formula; space group; case; theory; computed E_gap [eV]; experiment
HgZnC4N4Se3S; P1; -; GW (G0W0@HSE06); 4.55; -
ZrPb2S5Se; P3m1; on the lattice of ZrSn2S5Se; HSE06+D3(BJ); 0.39; -
Ag2ZnGeSe4; I-4; -; r2SCAN+rVV10; 0.64; -
TiBr2Cl; P1; -; r2SCAN; 0.35; -
intermetallic Ba2Au2Sn; Immm; +3% biaxial strain in the (100) plane, other dimensions held; HSE06; 0.00; -
B5Bi2As2Sb; R3m; +2% biaxial strain in the (0001) plane, other dimensions held; r2SCAN; 0.27; -
intermetallic TaNbNi; Ima2; -; LDA; 0.00; -
Sr2ZnNBi; P21/m; -; HSE06; 0.74; -
SbPO4; Cmcm; -; vdW-DF3-opt2; 3.71; -
CdGa2Se4; P-42m; on the lattice of ZnGa2Se4; GW (G0W0@r2SCAN); 2.49; unstrained CdGa2Se4 (defect chalcopyrite, I-4): band gap 2.43 eV (298 K)
scandium bismuth sulfide (ScBiS2); P1; -; LDA; 0.00; -
vanadium cobalt arsenide (VCoAs); P4/nmm; -; HSE06; 0.00; -
CuScOS; R-3m; -; PBEsol; 1.10; -
AgCuIn2Te4; I-4; at 2 GPa; HSE06; 1.10; -
YNbO4; P2/c; -; TASK; 4.36; YNbO4 (C2/c): band gap 4.4 eV (transmittance)
SiC; Cmmm; at 8 GPa; r2SCAN; 0.00; SiC (4H, P63mc) at ambient pressure: band gap 3.2 eV (scanning tunnelling spectroscopy)